crystal, space group, system, method, remark, calculated band gap [eV], measured
orthorhombic ScOH, "Fddd, no. 70", pressure: 9 GPa, DFT-HSE06, -, 2.88, -
tetragonal ordered In0.6Ga0.4P, "I-4m2, no. 119", uniaxially strained by -2.4% along [100], HSE03, -, 1.31, -
tetragonal TiRb3F7, "P4/mbm, no. 127", "(001) biaxial strain, ε = +1%", DFT-PBEsol, -, 3.14, -
cubic GaGe3, "Fm-3m, no. 225", -, WC, -, 0.00, -
trigonal In5Cu6Ag, "P3m1, no. 156", pressure: 8 GPa, r2SCAN+D3(BJ), -, 0.00, -
SnSi2O6, C222, on the lattice of GeSi2O6, DFT (LDA), -, 3.25, -
tetragonal Ti2BaSrO6, "P4/mmm, no. 123", -, HSE03, -, 3.05, "Ba0.5Sr0.5TiO3 (alloy, Pm-3m): optical gap 3.2 eV (film, spin-coated at 8000 rpm on Si, annealed at 850 C, Tauc plot from reflectance)"
Y2BiO2, I4/mmm, "+1.5% biaxial strain in the (001) plane, other dimensions held", DFT (LDA), -, 0.00, "unstrained Y2BiO2 (I4/mmm): band gap 0 eV (a metal, no gap)"
monoclinic MoWS2Se2, "Pm, no. 6", "(001) biaxial strain, ε = -1.5%", PBE+D3(BJ), -, 0.78, "MoWS2Se2 (alloy, P63/mmc): optical gap 1.74 eV (nanostructure, UV-Vis absorbance)"
tetragonal WCaBa2O6, "I4/m, no. 87", -, SCAN, -, 3.22, "optical gap 3.6 eV (at room temperature, from the onset of optical absorption)"
SnCaSe2Te, -, "2D sheet, with the lattice vectors of PbSnSe2Te", LDA (VWN), -, 0.00, -
InSbSeTe2, -, "sheet, -0.5% biaxial strain in its plane", DFT (LDA), -, 0.47, -
monoclinic MoNbTiSi6, "P2, no. 3", "(001) biaxial strain, ε = -1.2%", DFT-PBEsol, -, 0.00, -
orthorhombic Ni3Ru5, "Pmm2, no. 25", -, AM05, -, 0.00, -
ZrSSe, P3m1, on the lattice of SnSSe, DFT-HSE06, -, 1.24, "unstrained ZrSSe (alloy, P-3m1): band gap 1.32 eV (optical absorption)"
fluorite-type SrF2, -, "(001) biaxial strain, ε = -2.25%", PBE0, -, 9.88, -
tetragonal Sn2GeC, "P-4m2, no. 115", "(001) biaxial strain, ε = +2%", DFT-r2SCAN, -, 0.00, -
rhombohedral InScO3, "R32, no. 155", "(0001) biaxial strain, ε = +1%", revPBE, -, 2.89, -
rhombohedral HfPbLa2O6, "R-3, no. 148", -, revTPSS, -, 2.55, -
orthorhombic BiSbO4, "Cmmm, no. 65", "(001) biaxial strain, ε = +1.6%", DFT (LDA), -, 0.68, -
orthorhombic Ba2Si3, "Imm2, no. 44", -, DFT-PBE, -, 0.00, -
Na2TaNbO6, R3, +0.75% uniaxial strain along [0001], DFT (LDA), -, 2.67, -
rhombohedral FeGaO3, "R32, no. 155", "(11-20) plane strained biaxially by +2.4%, remaining dimensions unchanged", DFT-PBE, not the ground state; doubtful: the gap is so narrow that the bands may be crossed or inverted, 0.11, "unstrained FeGaO3 (Pna21): band gap 2.7 eV (approximate value, photocatalyst sample)"
hexagonal AgLi2P, "P6_3/mmc, no. 194", pressure: 3 GPa, revPBE, -, 0.00, -